First-principles data

We ran PET-OMat-S (machine-learned potential) on C1 N5 V5 Zr1 [P3m1] and found that its mean atomic volume is 9.3 Å3/atom.
When silicon(IV) oxide [P3$_1$21] ((0001) biaxial strain, ε = +1.2%) is calculated with DFT (PBEsol), the mean atomic volume is 13.1 Å3/atom. Measurements on unstrained SiO2 (P3221) find a volume of 12.55 Å³/atom (diffraction).